DFT results

In the lab, BiVO4 (I41/amd) shows a volume of 14.63 Å³/atom (diffraction).
Q: What does r2SCAN+rVV10 give for dreyerite (BiVO4)?
A: The volume is 14 Å³ per atom.

Task: estimate the evGW0 from r2SCAN result for Mg2GeSiN4 [Pmn21].
Answer: least direct gap by evGW0 4.80 eV

Task: estimate the r2SCAN result for Fe6Ga2B (21-30) [P-62m].
Answer: surface energy 2.0 J/m²

Q: What does r2SCAN give for Zr2TcTl (110) [Fm-3m]?
A: The surface energy is 1.3 J/m².

Task: estimate the r2SCAN result for La2SiO5 [P21/c].
Answer: density 5.46 g/cm³, energy above competing phases -35 meV/atom and cohesive energy 6.95 eV/atom

Q: What does r2SCAN give for KCu4S4 [P-3m1]?
A: The density is 4.33 g/cm³, the energy above competing phases is 29 meV/atom, the cohesive energy is 3.63 eV/atom and the states at Fermi level is 0.25 per eV per atom.

Q: What does HSE06 give for SrZnO2 [Pnma]?
A: The complexity factor of the electrons in HSE06 is 1, the electron mass in HSE06, in the lightest direction is 0.32 mₑ, the electron mass in HSE06, in the heaviest direction is 0.39 mₑ, the least vertical distance from the electrons' band to the next, near its edge, in HSE06 is 1.38 eV, the assured complexity factor of the electrons in HSE06 is 1 and the assured density-of-states mass of the electrons in HSE06 is 0.35 mₑ.

Task: estimate the r2SCAN+rVV10 result for In2Ga3As3S3 [Pmm2].
Answer: density 4.69 g/cm³, energy above competing phases 35 meV/atom and cohesive energy 3.54 eV/atom

Task: estimate the rev-vdW-DF2 result for AgBi3 [Imm2].
Answer: exfoliation energy 52.63 meV/Å²

Q: What does r2SCAN give for Ni2AuAl [P4/mmm]?
A: The density is 11.13 g/cm³, the energy above competing phases is 30 meV/atom, the cohesive energy is 4.44 eV/atom and the states at Fermi level is 0.27 per eV per atom.

Q: What does HSE06 give for Ge2SiSe6 [Ibam]?
A: The theoretical band gap is 1.8 eV.

Q: What does RPBE give for Ti3SiO (130) [Cmcm]?
A: The adsorption energy of C by RPBE is 1.75 eV.